tetragonal Al1 B1 In2 N4 (I4̄, no. 82) | PW91 | volume 12 Å^3/atom
orthorhombic CsSrBr₃ (cesium strontium bromide) (Pnma, no. 62) | MACE-MPA-0 (machine-learned potential) | volume 42 Å^3/atom
hexagonal La1 Ru6 Sn4 Y1 (P6/mmm, no. 191) | BLYP | volume 21 Å^3/atom
AlAsO4 (P3121), +0.8% uniaxial strain along [0001] | PET-OMat-S (machine-learned potential) | volume 15 Å^3/atom; vs lab value: unstrained AlAsO4 (P3121): volume 13.61 Å³/atom (173 K, diffraction)
tetragonal Co1 Fe1 Mn1 Pt1 (P4mm, no. 99), -1.5% axial strain in the [001] direction | CHGNet 0.3.0 (machine-learned potential) | volume 13 Å^3/atom
trigonal Ni1 Pd1 (P3̄m1, no. 164), ε_biax = -3% in the (0001) plane | GGA-PBEsol | volume 12 Å^3/atom
Ca2PtZn (Amm2), +0.8% uniaxial strain along [010] | GGA-PBE | volume 25 Å^3/atom
delafossite InAgO2 (R-3m) | MACE-MPA-0 (machine-learned potential) | volume 16 Å^3/atom; vs lab value: volume 14.63 Å³/atom (diffraction)